DFT results

| compound | symmetry | system | functional | remark | result | observed |
|---|---|---|---|---|---|---|
| Al1 Ga1 In2 S6 | P-6m2, no. 187 | - | vdW-DF-C09 | - | volume 21.2 Å³/atom | - |
| HfV2MoN4 | P2/m | - | DFT (PBE) | - | shortest distance from V to its first shell of neighbours 2.137 Å; longest distance from V to its first shell of neighbours 2.202 Å | - |
| Cd2 Li1 Pt1 | Fm-3m, no. 225 | - | DFT (PBE) | - | density of states within about 0.2 eV of the Fermi level 0.332 states/eV per atom; mean Fermi velocity 10.13 10⁵ m/s | - |
| As1 Ga2 P1 | P-4m2, no. 115 | under biaxial strain of +1% in the (100) plane | DFT (PBE) | - | volume 22.9 Å³/atom | - |
| H8 Mg1 Y2 | - | freestanding sheet | HSEsol | - | computed smallest direct gap 3.895 eV | - |
| Ga3B3N5As | P3m1 | -1.6% biaxial strain in the (0001) plane | PBE+D3(BJ) | - | energy relative to the unstrained cell 7.523 meV/atom; mean in-plane stress, positive in tension -7.575 GPa | - |
| Cu1 O8 S2 Sb1 | Pm, no. 6 | under biaxial strain of -0.8% in the (001) plane | DFT (PBEsol) | - | lattice constant a 4.718 Å; lattice constant b 6.596 Å; lattice constant c 4.957 Å; density 4.107 g/cm³; mean distance to the nearest neighbour 1.578 Å; shortest distance from Cu to its first shell of neighbours 1.962 Å | - |
| ZrS2 (zirconium(IV) sulfide) | - | freestanding sheet | WC | - | electron affinity 6.08 eV | - |
| As2 C1 Ca2 Sc2 | P-6m2, no. 187 | uniaxial strain ∥ [0001]: +3.6% | DFT (PBEsol) | - | lattice constant a 3.927 Å; lattice constant c 12.09 Å; density 3.414 g/cm³; mean distance to the nearest neighbour 2.593 Å; shortest distance from C to its first shell of neighbours 2.267 Å; longest distance from C to its first shell of neighbours 2.622 Å | - |
| YAlO3 (yttrium orthoaluminate) | Imma, no. 74 | - | r2SCAN meta-GGA | - | density 5.385 g/cm³; mean distance to the nearest neighbour 1.956 Å; lattice constant a 5.202 Å; lattice constant b 7.412 Å; lattice constant c 5.243 Å; mean distance from the Y site to its 5 nearest neighbours 2.319 Å | YAlO3 (Pnma): density = 5.37 g/cm³ (298 K, Ce-activated) |
| Nb1 O8 Ti2 V1 | Immm, no. 71 | under biaxial strain of -1.6% in the (010) plane | DFT (PBEsol) | - | longest distance from Ti to its first shell of neighbours 1.962 Å; strain normal to the (010) plane 0.577 % | - |
| marcasite-type FeSe2 | Pnnm | - | DFT (PBEsol) | - | shear modulus (Hill average) 102.8 GPa; Young's modulus (Hill average) 247.5 GPa; Poisson's ratio (Hill average) 0.203; longitudinal speed of sound in a polycrystal 6.095 km/s; transverse speed of sound in a polycrystal 3.719 km/s | - |
| Ca1 F4 Sr1 | R-3m, no. 166 | - | DFT (PBEsol) | - | computed band gap 6.89 eV | - |
| Au1 C2 N2 Rb1 | R-3, no. 148 | under biaxial strain of -1.6% in the (0001) plane | PET-OMat-S (machine-learned potential) | - | volume 27.0 Å³/atom | unstrained Au1 C2 N2 Rb1 (C2/c): volume = 22.07 Å³/atom (diffraction) |
| Ba2 O6 Sn1 Ti1 | Fm-3m, no. 225 | under biaxial strain of +2.25% in the (110) plane | HSE06 hybrid DFT | - | computed band gap 3.89 eV | - |
| TaNbV2O10 | Pm | +2% uniaxial strain along [010] | DFT (PBE) | - | hole mass (harmonic mean over directions) 2.478 m_e; energy relative to the unstrained cell 3.047 meV/atom; uniaxial stress, positive in tension 3.810 GPa | - |
| Cs1 O9 W3 | P6/mmm, no. 191 | under uniaxial strain of +1% in the [0001] direction, other dimensions fixed | DFT (PBEsol) | - | mean distance to the nearest neighbour 2.031 Å; shortest distance from Cs to its first shell of neighbours 3.342 Å; longest distance from Cs to its first shell of neighbours 4.185 Å | - |
| FeSi-type RuSi | P213 | - | HSE06 hybrid DFT | - | computed smallest direct gap 0.849 eV | band gap = 0.26 eV (electrical transport) |
| cristobalite-type boron phosphate | I-4, no. 82 | - | SevenNet-l3i5+D3(BJ) (machine-learned potential) | - | volume 10.6 Å³/atom | volume = 10.38 Å³/atom (diffraction) |
| Bi1 In1 Se1 | P3m1, no. 156 | - | PET-OMAD-S (machine-learned potential) | - | formation energy -0.16 eV/atom | - |
| C2 Hf1 N5 Ti6 | R3m, no. 160 | under biaxial strain of -2.4% in the (0001) plane | DFT (PBEsol) | - | density of states within about 0.4 eV of the Fermi level 0.316 states/eV per atom; energy relative to the unstrained cell 20.66 meV/atom; mean in-plane stress, positive in tension -14.49 GPa | - |
| Be1 Cd2 Hg1 S4 | Pm, no. 6 | - | DFT (PBE) | - | density 5.116 g/cm³; mean distance to the nearest neighbour 2.344 Å; lattice constant a 5.747 Å; lattice constant b 3.961 Å; lattice constant c 8.023 Å; β of the conventional cell 90.06 ° | - |
| B1 Ga1 N2 | P-62m, no. 189 | at 2 GPa | r²SCAN+rVV10 | - | lattice constant a 4.918 Å; lattice constant c 6.154 Å; density 4.195 g/cm³; mean distance to the nearest neighbour 1.556 Å; shortest distance from Ga to its first shell of neighbours 1.769 Å; longest distance from Ga to its first shell of neighbours 1.910 Å | - |
| C1 N1 Nb1 Ta1 | P3m1, no. 156 | under biaxial strain of +2.4% in the (11-20) plane | DFT (PBEsol) | - | strain normal to the (11-20) plane -2.952 % | - |
| Nb1 Rh1 | P4/mmm, no. 123 | - | MACE-MPA-0 (machine-learned potential) | - | elastic constant C44 79.45 GPa; Poisson's ratio (Hill average) 0.344; longitudinal speed of sound in a polycrystal 5.538 km/s; transverse speed of sound in a polycrystal 2.699 km/s; elastic Debye temperature 358.1 K | - |
| Ge1 Ni6 Pt2 Si3 | Pm, no. 6 | - | vdW-DF-C09 | - | computed band gap 0.00 eV | - |
| BaMoP2O8 | C2/m | +2% uniaxial strain along [001] | PBEsol+U | - | net magnetic moment 0.17 μB/atom | - |
| Al2 O6 Pb1 Sn1 | P4/mmm, no. 123 | - | PET-OMat-S (machine-learned potential) | - | elastic constant C11 213.7 GPa; elastic constant C12 166.9 GPa; elastic constant C13 110.7 GPa; elastic constant C33 281.0 GPa; elastic constant C44 -6.32 GPa | - |
| C2 Ge1 Si1 | P-6m2, no. 187 | uniaxial strain ∥ [0001]: +0.5% | PBEsol+D3(BJ)-ATM | - | mean electron effective mass 0.36 m_e | - |
| orthorhombic cadmium diphosphide | - | - | DFT (PBE) | - | volume 23.9 Å³/atom | volume = 23.07 Å³/atom (diffraction) |
| AlB5N3P3 | Amm2 | - | WC | doubtful | density of states within about 0.4 eV of the Fermi level 0.135 states/eV per atom | - |
| B2 Mo5 Si1 | I4/mcm, no. 140 | at 7.5 GPa | r2SCAN meta-GGA | - | change in volume -2.481 % | - |